{"compound": "MgZn2-type ScFe2", "method": "BEEF-vdW", "spin magnetic moment of Sc [μB]": 0.55, "spin magnetic moment of Fe [μB]": 2.11}
{"compound": "bowieite (rhodium(III) sulfide)", "method": "DFT (PBEsol)", "unit cell dimension a [Å]": 8.418, "lattice constant b [Å]": 5.963, "unit-cell parameter c [Å]": 6.099, "observed": "a = 8.462, b = 5.985, c = 6.138 Å (diffraction, on the paper's own axes)"}
{"compound": "BaLa2In2Se7", "space_group": "Pbam, #55", "method": "HSE06 hybrid DFT", "mean atomic volume [Å³ per atom]": 27.8}
{"compound": "alpha-Bi2O2(SeO3)", "method": "r²SCANh", "enthalpy of formation [eV/atom]": -1.17, "observed": "formation enthalpy -959.49 kJ/mol (298.15 K, solution reaction calorimetry)"}
{"compound": "CsErZnSe3", "space_group": "Cmcm", "system": "on the r2SCAN+rVV10 structure", "method": "CAM-B3LYP", "remark": "4f levels left out", "computed band gap [eV]": 5.76, "observed": "optical gap 2.56 eV (for the face normal to the 10.9 Å axis, at an unstated temperature, by optical absorption, on a single crystal)"}
{"compound": "Cu2CoSnS4", "space_group": "I-42m", "system": "on the r2SCAN structure", "method": "HSE06 hybrid DFT", "computed band gap [eV]": 1.54}
{"compound": "Mn4Nb2O9", "space_group": "P-3c1, #165", "method": "HSE06 hybrid DFT", "static ε_r": 18.6, "observed": "static permittivity 16 (at microwave frequency)"}
{"compound": "spinel manganese thiochromite", "space_group": "Fd-3m, #227", "method": "B3LYP", "enthalpy of formation [eV/atom]": -1.17}
{"compound": "divanadium carbide (V2C)", "space_group": "Pbcn, #60", "method": "revTPSS", "longitudinal sound speed [km/s]": 8.54, "shear wave velocity [km/s]": 4.65, "θ_D [K]": 700, "observed": "V2C (phase not stated): Debye temperature 490 K (calorimetric, low-temperature specific heat)"}
{"compound": "Ni3Sn4", "space_group": "C2/m, #12", "method": "DFT (PBEsol)", "c33 [GPa]": 189, "c44 [GPa]": 69.2, "c66 [GPa]": 51.7}
{"compound": "B20 cobalt monosilicide", "space_group": "P2_13, #198", "method": "LAK", "remark": "in its own antiferromagnetic order", "magnetic moment [Bohr magnetons per atom]": 0.00}
{"compound": "skutterudite cobalt triarsenide", "method": "LAK", "remark": "without LO-TO splitting", "top zone-centre optical mode [1/cm]": 303}
{"compound": "Heusler Pd2HfAl", "method": "vdW-DF2", "longitudinal sound speed [km/s]": 3.86, "shear wave velocity [km/s]": 1.08, "θ_D [K]": 141, "observed": "Debye temperature 177 K (cubic Heusler, calorimetric, heat capacity)"}
{"compound": "alpha-beryllium hydride", "space_group": "Ibam, #72", "method": "RPBE", "mean atomic volume [Å³ per atom]": 8.6, "observed": "volume 8.09 Å³/atom (diffraction)"}
{"compound": "ferroelectric sodium nitrite", "method": "r²SCAN+D4", "mean atomic volume [Å³ per atom]": 12.8, "observed": "volume 13.83 Å³/atom (diffraction)"}
{"compound": "Heusler Ni2TiGa", "space_group": "Fm-3m", "method": "LAK", "unit cell dimension a [Å]": 5.925, "observed": "a = 5.88 Å (diffraction)"}